First-principles data

Experimentally, HfSiO4 (I41/amd) has a volume of 10.73 Å³/atom (diffraction).
Task: estimate the HSE06 result for HfSiO4 (space group F-43m) (remark: doubtful).
Answer: mean atomic volume 22.9 Å^3/atom

Task: estimate the TM result for Ru2CuNiAl4 (space group P4mm).
Answer: mean atomic volume 12.8 Å^3/atom

Task: estimate the optPBE-vdW result for Cu2ZnSiO2Se2 (space group Fmm2) (P = 8 GPa).
Answer: mean atomic volume 15.0 Å^3/atom

Q: What does rMS-RPBEl give for Ir4In3Pb3 (space group P2/m)?
A: The mean atomic volume is 20.6 Å^3/atom.

Experimentally, unstrained ZnO (P63mc) has a volume of 11.90 Å³/atom (293 K, diffraction).
Task: estimate the PET-OMAD-S (machine-learned potential) result for ZnO (space group P3m1) (+3.6% isotropic strain within the (0001) plane).
Answer: mean atomic volume 12.2 Å^3/atom

Q: What does r2SCAN give for HfV8Mo2W (space group P3m1) (at 10 GPa)?
A: The mean atomic volume is 14.0 Å^3/atom.

Task: estimate the r2SCAN result for LaPtPd2Ga2 (space group Cmmm) (-1.2% isotropic strain within the (010) plane).
Answer: mean atomic volume 18.0 Å^3/atom

Task: estimate the PBEsol result for CaSc2Pt3 (space group P4/mmm) (uniaxially strained by -3% along [001]).
Answer: mean atomic volume 18.2 Å^3/atom

Measurements on unstrained CdS (F-43m) find a volume of 24.81 Å³/atom (diffraction).
Task: estimate the SevenNet-l3i5+D3(BJ) (machine-learned potential) result for rock-salt CdS (space group Fm-3m) (-4.5% biaxial strain in the (110) plane).
Answer: mean atomic volume 19.2 Å^3/atom

Task: estimate the r2SCAN result for Cu2SO3 (space group P2_1/c).
Answer: mean atomic volume 11.4 Å^3/atom

Task: estimate the PET-OMat-S (machine-learned potential) result for MnPt2Ni3 (space group Pmmm) (P = 8 GPa).
Answer: mean atomic volume 12.0 Å^3/atom

Q: What does SevenNet-0 (machine-learned potential) give for PdPt2Sb2 (space group R-3m) (+2% uniaxial strain along [11-20])?
A: The mean atomic volume is 20.5 Å^3/atom.

Q: What does r2SCAN give for HfZrN2 (space group Pmmn)?
A: The mean atomic volume is 11.8 Å^3/atom.

Q: What does PET-OMat-S (machine-learned potential) give for TiTa4Cr5 (space group P4/mmm)?
A: The mean atomic volume is 14.8 Å^3/atom.

Q: What does PBEsol give for Ni3Cu2Al (space group C2/m)?
A: The mean atomic volume is 11.0 Å^3/atom.

Task: estimate the PBEsol result for Ga5AlSb3As3 (space group P3m1).
Answer: mean atomic volume 25.8 Å^3/atom